{"compound": "Ge₅Si₃", "space_group": "P3m1", "method": "rSCAN", "remark": "doubtful: it includes the strain energy of another functional's geometry", "formation energy [eV atom⁻¹]": 0.03}
{"compound": "PbCd₃Se₄", "space_group": "Cm", "system": "+2.4% (100) biaxial strain, out-of-plane dimension fixed", "method": "PET-OMat-S+D3(BJ) (machine-learned potential)", "strain energy Es [meV atom⁻¹]": 7.727, "average in-plane stress (tensile positive) [GPa]": 1.662}
{"compound": "ScTaO₄ (scandium orthotantalate)", "space_group": "C2/c", "method": "SevenNet-l3i5+D3(BJ) (machine-learned potential)", "mean atomic volume [Å³ per atom]": 11.1}
{"compound": "tetragonal Mn2Sb", "space_group": "P4/nmm", "system": "+3% uniaxial strain along [001], other dimensions held", "method": "GGA-PBEsol", "magnetic moment [μB per atom]": 0.00, "experimental value": "unstrained Mn2Sb (P4/nmm): saturation moment per atom = 0.627 μB (0 K, absolute saturation)"}
{"compound": "FeI₂ (iron diiodide)", "system": "two-dimensional (2D) nanosheet", "method": "GGA-PBEsol", "formation energy [eV atom⁻¹]": -0.25}
{"compound": "Ti₂SSe₃", "system": "two-dimensional (2D) nanosheet, uniaxial strain of +1.5% in the sheet plane, transverse to the shortest primitive vector", "method": "GGA-PBEsol", "vacuum work function [eV]": 5.40}
{"compound": "NiW", "space_group": "P4/mmm", "method": "GGA-PBEsol", "mean atomic volume [Å³ per atom]": 13.0}
{"compound": "zinc-blende ZnTe", "method": "WC", "mean atomic volume [Å³ per atom]": 27.8, "experimental value": "volume = 28.22 Å³/atom (diffraction)"}